Calculated properties

## SrGe2 (strontium digermanide) [P6/mmm]
r²SCAN results
volume: 26 Å³ per atom
expt.: SrGe2 (P-3m1): volume = 25.11 Å³/atom (diffraction)

## α-cesium chloride [Pm-3m], under biaxial strain of +1.5% in the (001) plane
PET-OMat-S (machine-learned potential) results
energy relative to the unstrained cell: 1.845 meV/atom
mean in-plane stress, positive in tension: 0.516 GPa

## Al2GeO6Sn [R3], under biaxial strain of -1.2% in the (0001) plane
PBEsol results
lattice constant a: 5.042 Å
lattice constant c: 13.73 Å
density: 5.627 g/cm³
mean distance to the nearest neighbour: 1.929 Å
shortest distance from Sn to its first shell of neighbours: 2.293 Å
longest distance from Sn to its first shell of neighbours: 2.293 Å

## AuNaTe4 [P2/c]
PET-MAD-S 1.6 (machine-learned potential) results
remark: doubtful: it relaxed to a cell whose proportions differ from the given one's by over 8%; without LO-TO splitting
highest zone-center phonon: 174 cm⁻¹

## hafnium zirconium titanium oxide HfZrTi2O8 [Cmm2], uniaxially strained by -0.5% along [100]
AM05 results
hole mass (harmonic mean over directions): 2.136 m_e

## tetragonal lead titanate [P4mm]
HSEsol results
calculated band gap: 2.8 eV

## GeO3Ti [Amm2]
MACE-MPA-0 (machine-learned potential) results
remark: without LO-TO splitting
highest zone-center phonon: 621 cm⁻¹

## scandium gallium aluminum nitride ScGaAlN3 [P3m1]
PET-OMat-S (machine-learned potential) results
remark: without LO-TO splitting
highest zone-center phonon: 726 cm⁻¹